NaLi3H4Se4 (P2)
functional: PET-OMAD-S (machine-learned potential)
cell volume per atom: 19.0 Å^3/atom

AuGdOS (Cmme, #67)
functional: SevenNet-0 (machine-learned potential)
cell volume per atom: 18.2 Å^3/atom

PdRuSb (F-43m, #216)
functional: HSE06 hybrid DFT
cell volume per atom: 18.2 Å^3/atom

Ga5NiU (P4/mmm, #123)
functional: SevenNet-l3i5 (machine-learned potential)
remark: not the ground state
cell volume per atom: 17.6 Å^3/atom
lab value: volume 17.32 Å³/atom (diffraction)